Calculated properties

compound	symmetry	system	experiment	method	atomic volume [A^3/atom]
zinc telluride (ZnTe)	No. 216	-3% uniaxial strain along [110]	unstrained ZnTe (F-43m): volume = 28.22 Å³/atom (diffraction)	Stillinger-Weber (force field)	28
Al$_2$PN	No. 115	-	-	LAK	15
ordered Sc$_{0.25}$In$_{0.75}$N	No. 8	-	-	PET-MAD-S 1.6 (machine-learned potential)	15
Be$_2$BiCl	No. 156	-	-	PBE+D3(BJ)	20
zinc tin antimonide (ZnSnSb$_2$)	No. 115	-	-	DFT (PBE)	33
Sr2ZrSnO6	Fm-3m	-	-	PET-OMat-S (machine-learned potential)	14
Ti$_2$GeO$_6$	No. 21	-	-	PET-OMAD-S (machine-learned potential)	19
Ce$_4$AuPdCu$_2$	No. 47	at 2 GPa	-	MACE-MPA-0 (machine-learned potential)	21
Fe$_3$Pt$_2$Mn	No. 123	-	-	PET-OMat-S (machine-learned potential)	13
ScAl3N4	Pm	-	-	PET-OMAD-S (machine-learned potential)	11
lithium fluoride (LiF)	No. 225	-	volume = 8.17 Å³/atom (diffraction)	SevenNet-0 (machine-learned potential)	9
In$_6$Se$_7$	No. 11	-0.75% biaxial strain in the (100) plane	unstrained In6Se7 (P21): volume = 25.55 Å³/atom (diffraction)	PET-MAD-S 1.6 (machine-learned potential)	26